Calculated properties

As measured, RbMnF3 (Pm-3m) has a bulk modulus of 67.5 GPa (adiabatic). When perovskite rubidium manganese fluoride in Pm-3m is calculated with DFT (PBE) (remark: not the ground state), the compression modulus is 61 GPa. We ran DFT (PBEsol) on Cd2Sc2AlGaO8 in Pm and found that its ⟨d_NN⟩ (Cd site, 4-fold coordination) is 2.157 Å. We ran DFT (PBE) on ScSn3Ge4 in Pm-3m and found that its compression modulus is 60 GPa. When PdCoNi2 in P-6m2 is calculated with DFT (PBEsol), the c-axis Drude plasma frequency is 5.155 eV, the orientationally averaged ρλ figure of merit is 6.093 10⁻¹⁶ Ω m², the basal-plane ρλ is 5.110 10⁻¹⁶ Ω m² and the product of resistivity and electron mean free path along the c direction is 9.906 10⁻¹⁶ Ω m². In the lab, unstrained Li3N (P6/mmm) shows a volume of 11.36 Å³/atom (diffraction). When lithium nitride in P6/mmm (-0.5% biaxial strain in the (0001) plane) is calculated with PET-OMAD-S+D3(BJ) (machine-learned potential), the volume is 10 A^3/atom. In the lab, unstrained SrTiO3 (I4/mcm) shows a volume of 11.84 Å³/atom (diffraction). When tetragonal strontium titanate in I4/mcm (-2.4% biaxial strain in the (001) plane) is calculated with rigid-ion Morse (force field) (remark: doubtful), the volume is 12 A^3/atom. We ran DFT (PBE) on ZnTlAlO4 in R3m and found that its wavenumber of the lowest-lying optical phonon at the Brillouin zone centre (negative if imaginary) is 78.54 cm^-1. When Ba3HfSn2O9 in P4/mmm is calculated with DFT (PBEsol), the effective mass of electrons is 0.23 m_e. When Au in Im-3m is calculated with DFT (PBE) (remark: doubtful), the density of states within about 0.2 eV of the Fermi energy is 0.293 states/eV per atom. We ran DFT (PBEsol) on L10 NiCu (+4.5% biaxial strain in the (100) plane) (remark: without LO-TO splitting) and found that its highest-frequency Γ mode without LO–TO splitting is 248 cm^-1. When HSe in P41212 is calculated with HSE06@PBE, the calculated smallest valence-to-conduction band gap at the same k-point is 3.605 eV. We ran rVV10 on PtOS in P3m1 and found that its volume is 15 A^3/atom. As measured, AlGa3N4 (alloy, P63mc) has a band gap of 3.95 eV (film, 106 nm, 300 K, spectroscopic ellipsometry). We ran HSE06@PBE on AlGa3N4 in Pmm2 and found that its calculated smallest valence-to-conduction band gap at the same k-point is 2.955 eV. When Cu2PbSnS5 in P3m1 (at 0.5 GPa) is calculated with rev-vdW-DF2, the density of states within about 0.2 eV of the Fermi energy is 0.691 states/eV per atom. We ran LDA (VWN) on NbSi5C3Ge3 in P3m1 and found that its density of states within about 0.4 eV of the Fermi energy is 0.307 states/eV per atom. We ran DFT (PBEsol) on TiAg in P4/nmm and found that its density of states within about 0.2 eV of the Fermi energy is 0.560 states/eV per atom and its average Fermi velocity is 4.152 10⁵ m/s. We ran DFT (PBE) on InAuO in Cmme (-0.75% biaxial strain in the (001) plane) and found that its a-axis lattice constant is 6.355 Å, its unit cell dimension b is 8.407 Å, its unit-cell edge length c is 4.837 Å, its density ρ is 8.425 g/cc, its mean nearest-neighbour distance is 2.154 Å and its shortest In–neighbor distance in the first coordination shell is 2.395 Å. When InScO3 in R32 is calculated with DFT (PBEsol) (remark: without LO-TO splitting), the highest-frequency Γ mode without LO–TO splitting is 611 cm^-1. We ran PBE+D3(BJ) on Sn2Pt3S2Se8 in P-3m1 and found that its calculated E_g is 0.0 eV. As measured, HgTe (F-43m) at ambient pressure has a volume of 34.01 Å³/atom (diffraction). When cinnabar mercury telluride (at 1 GPa) is calculated with DFT (PBEsol), the volume is 29 A^3/atom. Experiment gives ZnSe (P63mc) a volume of 22.39 Å³/atom (diffraction). We ran PBE+D3(BJ) on wurtzite zinc selenide and found that its volume is 23 A^3/atom. We ran GFN1-xTB (tight binding) on WMo2VS8 in Pmm2 (remark: doubtful: it relaxed to a cell whose proportions differ from the given one's by over 8%; without LO-TO splitting) and found that its highest-frequency Γ mode without LO–TO splitting is 412 cm^-1. In the lab, unstrained MoN (P63mc) shows a = 5.737, c = 5.619 Å (powder, neutron diffraction). In the lab, unstrained MoN (hexagonal) shows a density of 9.2 g/cm³ (298 K). When delta3-molybdenum mononitride (-2% biaxial strain in the (0001) plane) is calculated with DFT (LDA), the a-axis lattice constant is 5.547 Å, the unit-cell edge length c is 5.669 Å, the density ρ is 9.669 g/cc, the mean nearest-neighbour distance is 2.118 Å, the shortest Mo–neighbor distance in the first coordination shell is 2.106 Å and the maximum first-shell Mo–neighbour separation r_max is 2.173 Å. We ran HSE06@PBE on HfSnSi2O8 in I-4m2 and found that its calculated smallest valence-to-conduction band gap at the same k-point is 4.758 eV. We ran DFT (PBEsol) on YInAlAs3 in I4mm and found that its density ρ is 5.785 g/cc, its mean nearest-neighbour distance is 2.691 Å, its a-axis lattice constant is 3.951 Å, its unit-cell edge length c is 16.75 Å and its mean first-shell distance at the As site is 2.762 Å. We ran DFT (PBE) on IrCoCu2Al4 in Cmm2 and found that its maximum first-shell Co–neighbour separation r_max is 3.124 Å. We ran rev-vdW-DF2 on MoCrO6 in Amm2 and found that its volume is 14 A^3/atom. We ran SevenNet-0 (machine-learned potential) on MnFe2Ni9 in P-3m1 (-0.75% uniaxial strain along [1-100]) and found that its total energy per atom referenced to zero strain is 0.318 meV/atom and its longitudinal stress in uniaxial tension (+) or compression (−) is -1.208 GPa. We ran PET-OMat-S (machine-learned potential) on NiO in R-3m (+3% biaxial strain in the (11-20) plane, other dimensions held) and found that its total energy per atom referenced to zero strain is 21.74 meV/atom and its average in-plane stress (tensile positive) is 11.59 GPa. When CdMn3Se4 in P3m1 is calculated with DFT (PBE), the calculated E_g is 0.2 eV. We ran rev-vdW-DF2 on Mo4SeS in P3m1 (on the lattice of Bi4SeS) and found that its density of states within about 0.4 eV of the Fermi energy is 0.773 states/eV per atom. When HfTiC2 in P4/mmm is calculated with WC, the density of states within about 0.2 eV of the Fermi energy is 0.151 states/eV per atom and the average Fermi velocity is 5.167 10⁵ m/s.